{"formula": "BaHgS2", "sg": "#26", "xc": "r2SCAN meta-GGA", "E_form [eV/atom]": -1.39}
{"formula": "GdScS3", "sg": "#62", "xc": "vdW-DF3-opt2", "remark": "in its own antiferromagnetic order", "total magnetic moment per atom [μB/atom]": 0.00}
{"formula": "Hf3Si2", "sg": "#127", "xc": "BEEF-vdW, with its ensemble's spread", "E_form [eV/atom]": -0.78}
{"formula": "orthorhombic silver(I) chromate", "case": "r2SCAN-optimized structure", "xc": "mTASK", "theoretical smallest valence-to-conduction band separation at the same k-point [eV]": 1.75}
{"formula": "La3CuGeSe7", "sg": "P63", "xc": "r2SCAN+D3", "E_form [eV/atom]": -1.65}
{"formula": "ilmenite-type sodium bismuthate(V)", "xc": "PBE+D3", "theoretical energy band gap [eV]": 1.23, "experiment": "band gap 2.62 eV"}
{"formula": "MgFe2O4", "sg": "Imma", "xc": "rev-vdW-DF2", "local spin moment on Fe [μB]": 3.37, "experiment": "MgFe2O4 (spinel, Fd-3m): ordered moment 2.48 μB (for Fe, Fe3+ on octahedral B site, 14 mol% Mg on A sites, neutron diffraction)"}
{"formula": "aluminium tungstate (Al2W3O12)", "sg": "#60", "xc": "RPBE", "remark": "the highest polar mode's", "ω_TO(Γ) [cm⁻¹]": 999}
{"formula": "double perovskite Ca2InNbO6", "xc": "HSE06 hybrid DFT", "E_form [eV/atom]": -2.70}
{"formula": "magnetoplumbite (lead hexaferrite)", "xc": "r2SCAN meta-GGA", "length of lattice vector a [Å]": 5.865, "lattice parameter c [Å]": 22.990, "experiment": "a = 5.889, c = 23.07 Å"}
{"formula": "cotunnite-type barium dihydride", "xc": "MS2", "length of lattice vector a [Å]": 6.793, "b [Å]": 4.146, "lattice parameter c [Å]": 7.822, "experiment": "a = 6.782, b = 4.16, c = 7.843 Å (orthorhombic cotunnite-type, 298 K, Pnma setting, neutron powder diffraction, on the paper's own axes)"}
{"formula": "Cs2KMnF6", "sg": "#225", "xc": "HSE06 hybrid DFT", "volume [Å3/atom]": 19.0}
{"formula": "scheelite-type PbWO4", "sg": "I41/a", "xc": "vdW-DF3-opt2", "length of lattice vector a [Å]": 5.483, "lattice parameter c [Å]": 12.041, "experiment": "a = 5.459, c = 12.042 Å (scheelite, single crystal, x-ray diffraction)"}
{"formula": "Na3Si17", "sg": "Fd-3m", "xc": "BLYP", "E_form [eV/atom]": 0.04}
{"formula": "FeB-type MnB", "sg": "Pnma", "xc": "r2SCAN+D3", "length of lattice vector a [Å]": 5.458, "b [Å]": 2.948, "lattice parameter c [Å]": 4.093, "experiment": "a = 5.539, b = 2.962, c = 4.127 Å (single crystal, 295 K, single-crystal X-ray diffraction, on the paper's own axes)"}
{"formula": "D022 VNi3", "xc": "r2SCAN meta-GGA", "volume [Å3/atom]": 10.8, "experiment": "volume 11.31 Å³/atom (diffraction)"}
{"formula": "Ba4Ag3Ge20", "sg": "#223", "xc": "r2SCAN+D3", "volume [Å3/atom]": 23.4, "experiment": "volume 23.59 Å³/atom (diffraction)"}
{"formula": "spinel MnV2O4", "xc": "BLYP", "polycrystalline shear modulus G [GPa]": 36.4, "tensile modulus (isotropic) [GPa]": 102, "effective isotropic Poisson ratio": 0.393, "c11 [GPa]": 192, "c12 [GPa]": 142, "c13 [GPa]": 142}
{"formula": "EuCd2P2", "sg": "#164", "xc": "DFT-LDA", "E_form [eV/atom]": -0.66}
{"formula": "Sr2CuO2Br2", "sg": "#139", "xc": "GGA-PBEsol", "length of lattice vector a [Å]": 3.939, "lattice parameter c [Å]": 17.560, "experiment": "a = 3.991, c = 17.136 Å (diffraction)"}
{"formula": "α-calcium tetraborate", "xc": "LAK", "theoretical energy band gap [eV]": 6.21}
{"formula": "full-Heusler Ni2MnSn", "xc": "r2SCAN+rVV10", "length of lattice vector a [Å]": 5.996, "experiment": "a = 6.048 Å (L2_1 (Heusler))"}
{"formula": "rock-salt ZrN", "sg": "Fm-3m", "xc": "PBE0", "length of lattice vector a [Å]": 4.562, "experiment": "a = 4.576 Å (cubic, combustion-synthesized powder)"}
{"formula": "CsCu2I3", "sg": "#63", "xc": "LAK", "volume [Å3/atom]": 36.7, "experiment": "volume 35.30 Å³/atom (diffraction)"}
{"formula": "alpha-PbAlO(BO3)", "xc": "r2SCAN meta-GGA", "energy of cohesion [eV/atom]": 5.93}
{"formula": "TlAgSe2", "sg": "P-31m", "xc": "DFT-LDA", "remark": "it relaxed far from the starting structure", "E_form [eV/atom]": 0.12}
{"formula": "gadolinium orthoaluminate perovskite", "xc": "vdW-DF2", "local spin moment on Gd [μB]": 6.81, "experiment": "ordered moment 6.1 μB (for Gd, below 0.83 of the Néel temperature, neutron diffraction)"}
{"formula": "tetragonal strontium molybdate(VI)", "xc": "r2SCAN+rVV10", "volume [Å3/atom]": 14.4, "experiment": "volume 14.64 Å³/atom (298 K, diffraction)"}
{"formula": "delta-TiH2", "sg": "Fm-3m", "xc": "HSE06 hybrid DFT", "E_form [eV/atom]": -0.52, "experiment": "formation enthalpy -144 kJ/mol (cubic, 298 K)"}
{"formula": "LBO (LBO)", "xc": "RPBE", "remark": "it relaxed far from the starting structure", "volume [Å3/atom]": 10.1, "experiment": "volume 9.09 Å³/atom (98 K, diffraction)"}
{"formula": "γ-titanium monoaluminide", "sg": "#123", "xc": "DFT-LDA", "length of lattice vector a [Å]": 2.766, "lattice parameter c [Å]": 4.001, "experiment": "TiAl (tetragonal P4/mmm): a = 2.826, c = 4.074 Å (phase in multiphase Dy-doped Ti-Al alloy, XRD Rietveld refinement)"}
{"formula": "monoclinic arsenic(III) telluride", "xc": "r2SCAN meta-GGA", "polycrystalline shear modulus G [GPa]": 12.8, "tensile modulus (isotropic) [GPa]": 31.2, "effective isotropic Poisson ratio": 0.216, "c11 [GPa]": 23.8, "c12 [GPa]": 5.5, "c13 [GPa]": 4.2}